DFT results

When Ba3HfTi2O9 (space group P4mm) (-1% uniaxial strain along [001]) is calculated with r2SCAN+rVV10 (remark: doubtful), the directionally averaged hole effective mass (harmonic mean) is 1.276 m_e, the ΔE vs. the undeformed cell is 1.211 meV per atom and the σ (uniaxial, tension positive) is -3.060 GPa.
We ran MACE-MPA-0 (machine-learned potential) on AlIn5As6 (space group Cm) (uniaxially strained by -1% along [010]) and found that its atomic volume is 28.4 Å^3/atom.
We ran r²SCAN on Sr2N (space group R-3m) and found that its minimum optical phonon frequency ω_min at the Γ point (imaginary modes negative) is 101.6 cm⁻¹.
We ran PBEsol on a sheet of Sn2Cd2P2IBr and found that its calculated energy band gap is 0.93 eV.
We ran vdW-DF2 on CdI2-type MgI2 (space group P-3m1) and found that its atomic volume is 36.3 Å^3/atom. In experiments on MgI2 (P-3m1), the volume is 34.18 Å³/atom (150 K, diffraction).
We ran MACE-MPA-0 (machine-learned potential) on Hf2GeSiO8 (space group I-4) (+3% uniaxial strain along [100]) and found that its ΔE vs. the undeformed cell is 8.774 meV per atom and its σ (uniaxial, tension positive) is 9.235 GPa.
We ran GFN1-xTB (tight binding) on GaAl2P3 (space group I-4m2) (under biaxial strain of -1% in the (100) plane) and found that its ΔE vs. the undeformed cell is 1.868 meV per atom and its mean in-plane stress σ∥ (positive = tensile) is -1.420 GPa.
When MoFeAl (space group I4mm) is calculated with PET-OMat-S (machine-learned potential), the atomic volume is 13.3 Å^3/atom.